First-principles data

yttrium lutetium oxide Y₃LuO₆ (R3, No. 146); GGA-PBEsol; density 6.352 g/cm³; mean distance to the nearest neighbour 2.203 Å; lattice constant a 5.718 Å; lattice constant c 14.89 Å; mean distance from Y to its 6 nearest neighbours 2.279 Å; mean distance from Lu to its 6 nearest neighbours 2.234 Å
Cu (Fm-3m), (110) surface, 3.9 Å film; GGA-PBEsol; density of states within about 0.2 eV of the Fermi level 0.338 states/eV per atom
hafnium tantalum carbide HfTaC₂ (R3̄m, No. 166); r²SCAN; density of states within about 0.2 eV of the Fermi level 0.261 states/eV per atom; mean Fermi velocity 7.939 10⁵ m/s
InPS4 (I-4), Si substituting for In, 1 in 5; PBE+D3(BJ); calculated widest gap near the Fermi level 2.077 eV; calculated gap between filled and empty levels 0.000 eV [measured: undoped InPS4 (I-4): band gap 3.44 eV]
AlInGa4P3As3 (P1); r²SCAN; bulk modulus 77 GPa
rhombohedral GaLaO₃ (R3̄c, No. 167); LDA (remark: doubtful: it includes the strain energy of another functional's geometry); formation energy -3.03 eV per atom
ordered Al₀.₅Ga₀.₅As (I4̄m2, No. 119); LDA; calculated widest gap near the Fermi level 0.461 eV; calculated gap between filled and empty levels 0.461 eV
ordered Sc₀.₆Al₀.₄N (R3̄m, No. 166), oxygen incorporated on the nitrogen sublattice (next to 3 Al and 3 Sc), 6.67% O substitution; GGA-PBE; calculated widest gap near the Fermi level 0.453 eV; calculated gap between filled and empty levels 0.000 eV
zinc-blende CdS (F4̄3m, No. 216); PET-OMat-S (machine-learned potential); formation energy -0.65 eV per atom [measured: formation enthalpy -147.6 kJ/mol, or -0.7651 eV/atom (powder, 298 K, oxide melt drop solution calorimetry)]
LuAsS₄ (I4₁/amd, No. 141); vdW-DF-C09; volume 23.6 Å³ per atom
Sn4S5Te2Se, sheet; PET-OMat-S (machine-learned potential); energy of mixing from Sn4S5Se3 and Sn4S5Te3 as such sheets 7.329 meV/atom
zirconium hafnium carbide ZrHf₂C₃ (C2/m, No. 12); r²SCAN; volume 12.7 Å³ per atom